crystal	space group	system	experiment	method	remark	bulk elastic modulus [GPa]
W3Ge	Pm-3n	-	-	PBEsol	-	284
wurtzite cadmium telluride	-	-	CdTe (F-43m): bulk modulus = 42.9 GPa	r²SCAN	-	40
TaSi2	Cmcm	-	TaSi2 (P6422): bulk modulus = 192.5 GPa (295 K, resonant ultrasound spectroscopy)	r²SCAN	-	168
BiCdIn3	P2_1/m, #11	-	-	SevenNet-l3i5 (machine-learned potential)	doubtful: it relaxed to a cell whose proportions differ from the given one's by over 8%	31
CaMn2NbO6	P1, #1	-	-	r²SCAN	-	139
V6SnSi	Pm-3	-	-	r²SCAN	-	187
BrCs2N3	P4/mbm, #127	-	-	PBEsol	-	16
Mg2VO3	P-3m1	-	-	PET-OMat-S (machine-learned potential)	doubtful: it relaxed to a cell whose proportions differ from the given one's by over 8%	147
AgNb3	P4/nmm, #129	-	-	PET-OMat-S (machine-learned potential)	-	144
Mg6Mo	Fm-3m, #225	-	-	r²SCAN	-	53
ordered In0.5Sc0.5N	P-3m1, #164	-	-	rev-vdW-DF2	-	148
NbPt6Zn	P4/mmm	-	-	SevenNet-0 (machine-learned potential)	-	220
ZrIrCuAl	P-43m	-	-	PET-OMat-S (machine-learned potential)	-	148
Ag2Nb	Immm, #71	-	-	r²SCAN	-	146
K2TaBr6	Fm-3m	-	-	PBEsol	-	15
lithium thiogallate	I-42d, #122	-	-	LDA	-	50
Ti2U	Fd-3m, #227	-	-	r²SCAN	-	103
NaAg2GaCl6	R3	on the lattice of NaAg2InCl6	-	PBEsol	-	26
SmIrAl6	P4/mmm	-	-	SevenNet-0 (machine-learned potential)	not the ground state	94
Fe4HfTa	P-3m1, #164	-	-	r²SCAN	-	169
BiCd2InO6	R3, #146	-	-	SevenNet-0 (machine-learned potential)	-	125
CoF6Fe	R-3, #148	-	-	PBEsol	-	21
MgCdZn2O4	R3m	-	-	MACE-MPA-0 (machine-learned potential)	-	107
dimanganese nitride	P6_3/mmc, #194	-	-	HSE06	-	315